When Nb₂CN (Cmmm, no. 65) (Cmmm-ordered) is calculated with DFT-r2SCAN (remark: doubtful: it includes the strain energy of another functional's geometry), the energy relative to the Amm2 order is -9.423 meV/atom.

We ran DFT (LDA) on fluorite-type CoSi₂ (-1.5% biaxial (111) strain at constant perpendicular cell length) and found that its calculated band gap is 0.00 eV.

We ran DFT-r2SCAN on C15 HfNi2 (Fd-3m) and found that its density of states within about 0.2 eV of the Fermi level is 0.560 states/eV per atom.

When LiYZn6P5 (I4mm) is calculated with DFT-PBE, the formation energy is -0.28 eV per atom.

When AlCu (P-1) is calculated with DFT-r2SCAN, the calculated band gap is 0.00 eV. In the lab, AlCu (body-centered orthorhombic) shows a band gap of 0 eV (metallic, no gap).

We ran DFT-PBE on Mn₇Pd₄Cu₁₇ (P4mm, no. 99) and found that its volume is 13.2 Å³ per atom.

We ran HSE06@PBE on GaPO₄ (I4̄, no. 82) and found that its calculated band gap is 6.55 eV. As measured, GaPO4 (P3121) has a band gap of 7.1 eV.

We ran DFT-r2SCAN on Ti₄CrAlN₂ (P6̄m2, no. 187) and found that its density of states within about 0.2 eV of the Fermi level is 0.538 states/eV per atom, its spin polarisation near the Fermi level is 13.69 % and its largest spin moment on one atom is 2.901 μB.

When GeAs2STe3 (Imm2) is calculated with DFT-PBE, the longest distance from S to its first shell of neighbours is 2.327 Å.

When Al₇As₆Sb (I4̄m2, no. 119) is calculated with GFN1-xTB (tight binding), the volume is 22.2 Å³ per atom.

We ran DFT-PBE on ordered Mg₀.₂Zn₀.₈O (Cm, no. 8) (biaxially strained by -3.6% in the (100) plane) and found that its lattice constant a is 10.86 Å, its lattice constant b is 3.158 Å, its lattice constant c is 7.714 Å, its density is 5.102 g/cm³, its mean distance to the nearest neighbour is 1.973 Å and its shortest distance from Zn to its first shell of neighbours is 1.978 Å.

We ran MACE-MPA-0 (machine-learned potential) on Co3NiCu2 (Cm) and found that its shear modulus (Hill average) is 85.63 GPa, its Young's modulus (Hill average) is 221.5 GPa, its Poisson's ratio (Hill average) is 0.293, its longitudinal speed of sound in a polycrystal is 5.741 km/s, its transverse speed of sound in a polycrystal is 3.104 km/s and its elastic Debye temperature is 459.8 K.

When 4H-Cu (P63/mmc) is calculated with GFN1-xTB (tight binding), the bulk modulus is 73 GPa. As measured, Cu (phase not stated) has a bulk modulus of 137.1 GPa (293 K, cubic, from single-crystal elastic constants).

We ran DFT-PBE on a two-dimensional (2D) nanosheet of FeSe (remark: doubtful) and found that its density of states within about 0.2 eV of the Fermi level is 0.696 states/eV per atom.

When ordered PbZnS₁.₇₅Se₀.₂₅ (Cm, no. 8) is calculated with DFT-PBEsol, the mean distance from the Zn site to its 4 nearest neighbours is 2.342 Å.

When BaTiAg₂Sb₄ (P4mm, no. 99) is calculated with PET-OMAD-S (machine-learned potential), the bulk modulus is 56 GPa.